DFT results

When CsH (Fm-3m) is measured, the bulk modulus is 8 GPa (powder, high-pressure X-ray diffraction). At the DFT (PBEsol) level, rock-salt CsH [Fm-3m] shows a bulk elastic modulus of 10 GPa.

According to DFT (PBE), Na2ZrWS4 [P-6m2, hexagonal] (+0.5% biaxial strain in the (11-20) plane) has an a-axis lattice constant of 3.530 angstrom, a c-axis lattice parameter of 14.21 angstrom, a crystal density of 4.892 g/cm^3, an average nearest-neighbor distance of 2.596 angstrom, a smallest first-neighbour distance of zirconium of 2.605 angstrom and a longest Zr bond length in the first coordination shell of 2.611 angstrom.

According to r2SCAN meta-GGA, Co7PtPd6 [P4/mmm, tetragonal] (at 16 GPa) has a theoretical band gap of 0.00 eV.

According to PBE+D3(BJ), VReSTe3 [P3m1, trigonal] has a near-Fermi-level density of states (DOS, window half-width ≈ 0.2 eV) of 0.835 states/eV per atom.